{"formula": "β-MgMoO4", "sg": "C2/m, No. 12", "case": "Mn_{Mo} center (site 2 of 2), 1 in 4", "observed": "undoped MgMoO4 (C2/m): band gap 4.97 eV (single crystal, optical absorption edge)", "xc": "hybrid DFT (HSE06)", "remark": "doubtful", "calculated largest Eg near the Fermi energy [eV]": 2.151}
{"formula": "Cd2GeSe4", "sg": "I-42m, No. 121", "case": "Ge_{Cd}⁰ center, 35-atom cell", "xc": "DD-RSH-CAM", "calculated largest Eg near the Fermi energy [eV]": 1.891, "calculated E_LUMO − E_HOMO [eV]": 1.891}
{"formula": "Ca3Cu2Zn2P4", "sg": "P-3m1, No. 164", "xc": "N12-SX", "calculated largest Eg near the Fermi energy [eV]": 0.581, "calculated E_LUMO − E_HOMO [eV]": 0.581}
{"formula": "Zn2SiO4-V", "sg": "Imma, No. 74", "case": "Se_{O} center (site 1 of 4), 1 in 16", "observed": "undoped Zn2SiO4 (willemite, R-3): band gap 5.4 eV", "xc": "vdW-DF-cx", "calculated largest Eg near the Fermi energy [eV]": 1.244, "calculated E_LUMO − E_HOMO [eV]": 1.244}
{"formula": "LaBiAl2O6", "sg": "R3", "case": "Ti substituting for Bi, 1 in 4", "xc": "TASK", "remark": "doubtful: the run may have ended in a false, metastable or unconverged electronic or spin state", "calculated largest Eg near the Fermi energy [eV]": 2.883, "calculated E_LUMO − E_HOMO [eV]": 0.000}
{"formula": "Zr2Pd2InSb", "sg": "I-42d, No. 122", "xc": "hybrid DFT (HSE06)", "calculated largest Eg near the Fermi energy [eV]": 0.676, "calculated E_LUMO − E_HOMO [eV]": 0.676}
{"formula": "In4Ga2PAs5", "sg": "C2, No. 5", "xc": "hybrid DFT (HSE06)", "calculated largest Eg near the Fermi energy [eV]": 0.706, "calculated E_LUMO − E_HOMO [eV]": 0.706}
{"formula": "In3GaAl2N6", "sg": "C2, No. 5", "xc": "hybrid DFT (HSE06)", "calculated largest Eg near the Fermi energy [eV]": 2.198, "calculated E_LUMO − E_HOMO [eV]": 2.198}
{"formula": "Cu2CdSiSe4", "sg": "Pmn2_1, No. 31", "case": "Tl_{Cd} center, 1 in 4", "xc": "HLE16", "calculated largest Eg near the Fermi energy [eV]": 1.276, "calculated E_LUMO − E_HOMO [eV]": 0.000}
{"formula": "K2MgCl2I2", "sg": "I4/mmm, No. 139", "xc": "hybrid DFT (HSE06)", "calculated largest Eg near the Fermi energy [eV]": 4.697, "calculated E_LUMO − E_HOMO [eV]": 4.697}
{"formula": "BaSr2AlO4F", "sg": "I4/mcm, No. 140", "case": "In_{Sr} center, 1 in 8", "xc": "HSEsol", "calculated largest Eg near the Fermi energy [eV]": 2.693, "calculated E_LUMO − E_HOMO [eV]": 1.252, "total spin magnetic moment of the cell [Bohr magnetons]": 1, "largest on-site spin moment [Bohr magnetons]": 0.227}
{"formula": "HfSn2SiO8", "sg": "I-4m2, No. 119", "xc": "vdW-DF-cx", "calculated largest Eg near the Fermi energy [eV]": 2.328, "calculated E_LUMO − E_HOMO [eV]": 2.328}
{"formula": "Cd2SnZn2Te5", "sg": "Cm, No. 8", "case": "V_{Te}⁰ center (next to 2 Zn), 30-atom cell", "xc": "BLYP", "calculated largest Eg near the Fermi energy [eV]": 0.398, "calculated E_LUMO − E_HOMO [eV]": 0.398}
{"formula": "GaPOS3", "sg": "P1", "xc": "r2SCAN+rVV10", "calculated largest Eg near the Fermi energy [eV]": 3.373, "calculated E_LUMO − E_HOMO [eV]": 3.373}
{"formula": "SrZnBiH", "sg": "P3m1", "xc": "DFT (PBEsol)", "calculated largest Eg near the Fermi energy [eV]": 0.472, "calculated E_LUMO − E_HOMO [eV]": 0.472}
{"formula": "BiInMn2O6", "sg": "R3, No. 146", "case": "As_{Bi} center, 1 in 4", "xc": "r2SCANh", "calculated largest Eg near the Fermi energy [eV]": 1.094, "calculated E_LUMO − E_HOMO [eV]": 1.094, "total spin magnetic moment of the cell [Bohr magnetons]": 32, "largest on-site spin moment [Bohr magnetons]": 4.239}
{"formula": "Li5HF4", "sg": "R-3m, No. 166", "case": "O_{F} center (site 1 of 2), 1 in 16", "xc": "hybrid DFT (HSE06)", "calculated largest Eg near the Fermi energy [eV]": 5.181, "calculated E_LUMO − E_HOMO [eV]": 0.990, "total spin magnetic moment of the cell [Bohr magnetons]": 1, "largest on-site spin moment [Bohr magnetons]": 0.731}
{"formula": "HP2-SiS2", "sg": "P2_1/c, No. 14", "xc": "r2SCAN+rVV10", "calculated largest Eg near the Fermi energy [eV]": 2.995, "calculated E_LUMO − E_HOMO [eV]": 2.995}
{"formula": "MgAl2O4", "sg": "Cmcm, No. 63", "case": "Ni_{Mg} center, 1 in 6", "xc": "DFT (LDA)", "remark": "doubtful", "calculated largest Eg near the Fermi energy [eV]": 1.914}
{"formula": "InAl9Sb10", "sg": "P1, No. 1", "case": "Mg_{Al} center (site 9 of 9), 1 in 18", "xc": "rVV10", "calculated largest Eg near the Fermi energy [eV]": 0.852, "calculated E_LUMO − E_HOMO [eV]": 0.000}
{"formula": "In3GaSe3S", "sg": "R3m", "case": "neutral Se vacancy (site 1 of 3), 32-atom cell", "xc": "rev-vdW-DF2", "calculated largest Eg near the Fermi energy [eV]": 0.315, "calculated E_LUMO − E_HOMO [eV]": 0.315}
{"formula": "In3BN4", "sg": "P6_3mc, No. 186", "case": "Ga_{B} center, 16.7% Ga", "xc": "DSH", "calculated largest Eg near the Fermi energy [eV]": 1.237, "calculated E_LUMO − E_HOMO [eV]": 1.237}
{"formula": "CdZn5S4Te2", "sg": "P3m1, No. 156", "case": "As_{S} center (site 4 of 4), 1 in 16", "xc": "DFT (LDA)", "calculated largest Eg near the Fermi energy [eV]": 0.279, "calculated E_LUMO − E_HOMO [eV]": 0.000}
{"formula": "In2Al3Sb5", "sg": "Cm, No. 8", "case": "Hg_{In} center, 1 in 6", "xc": "hybrid DFT (HSE06)", "calculated largest Eg near the Fermi energy [eV]": 0.952, "calculated E_LUMO − E_HOMO [eV]": 0.000}
{"formula": "orthorhombic perovskite BaTiO3", "case": "Ni_{Ti} center, 1 in 8", "observed": "undoped BaTiO3 (tetragonal, P4mm): band gap 3.26 eV (298 K)", "xc": "hybrid DFT (HSE06)", "remark": "doubtful", "calculated largest Eg near the Fermi energy [eV]": 2.000}
{"formula": "In2Al3N5", "sg": "R3m, No. 160", "xc": "HISS", "calculated largest Eg near the Fermi energy [eV]": 2.869, "calculated E_LUMO − E_HOMO [eV]": 2.869}
{"formula": "TeI4", "sg": "P-1, No. 2", "xc": "DD-RSH-CAM", "calculated largest Eg near the Fermi energy [eV]": 1.895, "calculated E_LUMO − E_HOMO [eV]": 1.895}
{"formula": "YSc2In3N6", "sg": "Pmm2, No. 25", "case": "As_{N} center (site 3 of 6), 1 in 12", "xc": "GLLB-SC", "calculated largest Eg near the Fermi energy [eV]": 1.069, "calculated E_LUMO − E_HOMO [eV]": 1.069}
{"formula": "SrPO3F", "sg": "P2_1/c, No. 14", "xc": "r2SCANh", "calculated largest Eg near the Fermi energy [eV]": 7.203, "calculated E_LUMO − E_HOMO [eV]": 7.203}
{"formula": "AgGaSSe", "sg": "I2_12_12_1, No. 24", "case": "Hg_{Ag} center, 1 in 10", "observed": "AgGaSSe (alloy, I-42d): band gap 2.33 eV (nanostructure, UV-vis absorption edge extrapolation)", "xc": "DFT (PBEsol)", "calculated largest Eg near the Fermi energy [eV]": 0.422, "calculated E_LUMO − E_HOMO [eV]": 0.000}
{"formula": "ZnInF5", "sg": "C2/c, No. 15", "case": "Se_{F} center (site 1 of 3), 1 in 20", "xc": "HISS", "calculated largest Eg near the Fermi energy [eV]": 3.147, "calculated E_LUMO − E_HOMO [eV]": 3.147, "total spin magnetic moment of the cell [Bohr magnetons]": 1, "largest on-site spin moment [Bohr magnetons]": 0.644}
{"formula": "PNO", "sg": "I212121", "case": "neutral N vacancy, 48-atom cell", "xc": "vdW-DF", "calculated largest Eg near the Fermi energy [eV]": 2.483, "calculated E_LUMO − E_HOMO [eV]": 0.645}